At the r²SCAN+D3(BJ) level, monoclinic aluminum bismuth sulfide AlBiS in C2/m shows a volume of 27.1 Å³ per atom.

At the DFT-PBEsol level, HfTi7O16 in P1 (-1% uniaxial strain along [001]) shows a volume of 10.9 Å³ per atom.

At the DFT-r2SCAN level, hexagonal Ni3TiSiGe in P-6m2 shows a volume of 12.4 Å³ per atom.

At the MACE-MPA-0+D3(BJ) (machine-learned potential) level, rhombohedral ordered Hf0.75Zr0.25O2 in R-3m (under 15 GPa pressure) shows a volume of 10.3 Å³ per atom.

According to DFT (LDA), tetragonal zirconium mercury antimonide ZrHg2Sb in I-4m2 ((001)-plane biaxial strain: -1.6%) has a volume of 20.7 Å³ per atom.

According to r²SCAN+D3(BJ), monoclinic potassium chloride KCl2 in C2/m has a volume of 31.1 Å³ per atom.

According to PET-MAD-S 1.6 (machine-learned potential), monoclinic Cd3Zn3Se5Te in C2/m has a volume of 22.4 Å³ per atom.

According to DFT-r2SCAN, Hf12Te3S in P1 (+1.2% biaxial strain in the (001) plane) has a volume of 21.6 Å³ per atom.

According to MACE-MPA-0 (machine-learned potential), trigonal Ga8N3As4Sb in P3m1 has a volume of 19.5 Å³ per atom.

At the DFT-PBEsol level, trigonal U-Re-Os-Al compound U4ReOsAl6 in P-3m1 (uniaxial strain ∥ [0001]: +1.5%) shows a volume of 17.7 Å³ per atom.

According to PET-OMat-S (machine-learned potential), Cs2CdClI3 in Immm has a volume of 45.8 Å³ per atom.

In experiments on SrZnO2 (Pnma), the volume is 13.90 Å³/atom (diffraction). At the MACE-MPA-0 (machine-learned potential) level, orthorhombic strontium zinc oxide in Cmcm shows a volume of 14.3 Å³ per atom.